Task: estimate the DFT (PBE) result for BiP4TaO10 [Pc, #7].
Answer: V/N 16 Å³ per atom

Q: What does AM05 give for Sr2PbSnO6 [I4/m, #87] (under 6 GPa pressure)?
A: The V/N is 14 Å³ per atom.

Q: What does PBE+D3(BJ) give for Sb2Te3 (diantimony tritelluride) [R-3m, #166]?
A: The V/N is 31 Å³ per atom.
Experiment gives Sb2Te3 (R-3m) a volume of 31.97 Å³/atom (302 K, diffraction).

Task: estimate the DFT (PBEsol) result for ScYSi2O7 [C2, #5].
Answer: V/N 12 Å³ per atom

Q: What does DFT (PBE) give for rocksalt scandium(III) nitride?
A: The V/N is 11 Å³ per atom.
When it is measured, the volume is 11.46 Å³/atom (diffraction).

Task: estimate the GFN1-xTB (tight binding) result for Pb7SeTe6 [C2/m, #12] ((001) in-plane biaxial strain of -0.8%).
Answer: V/N 29 Å³ per atom

Task: estimate the PBE+D3 result for CsCl-type lithium auride.
Answer: V/N 14 Å³ per atom

Q: What does DFT (PBE) give for Cu2FeGeS4 [I-42m, #121] (remark: not the ground state)?
A: The V/N is 19 Å³ per atom.
When it is measured, the volume is 18.63 Å³/atom (diffraction).

Q: What does DFT (LDA) give for ordered Ta0.5Nb0.5P [Pmm2, #25] (uniaxially strained by -1% along [100])?
A: The V/N is 15 Å³ per atom.

Q: What does r²SCAN+rVV10 give for 2H-plumbous iodide?
A: The V/N is 43 Å³ per atom.
Experimentally, it has a volume of 41.79 Å³/atom (diffraction).

Task: estimate the DFT (PBE) result for BaSrTi2O6 (BST 50/50) [Amm2, #38] ((001) in-plane biaxial strain of +3%).
Answer: V/N 14 Å³ per atom

Q: What does DFT (PBEsol) give for CdZnSeTe [R3m]?
A: The V/N is 28 Å³ per atom.

Q: What does DFT (PBEsol) give for BiO2 (dibismuth tetroxide) [P42/mnm, #136] (under 8 GPa pressure)?
A: The V/N is 15 Å³ per atom.
In the lab, BiO2 (P21/m) at ambient pressure shows a volume of 23.80 Å³/atom (298 K, diffraction).

Task: estimate the Tersoff (force field) result for orthorhombic tridymite (silicon(IV) oxide) [C2221, #20] (uniaxially strained by -1% along [010]).
Answer: V/N 16 Å³ per atom
In the lab, unstrained SiO2 (C2221) shows a volume of 15.08 Å³/atom (diffraction).

Q: What does rSCAN give for rocksalt indium mononitride (uniaxially strained by +1.6% along [001])?
A: The V/N is 13 Å³ per atom.
Experimentally, unstrained InN (P63mc) has a volume of 15.39 Å³/atom (diffraction).

Task: estimate the AM05 result for LiGaTe2 (lithium gallium ditelluride) [R3m, #160].
Answer: V/N 30 Å³ per atom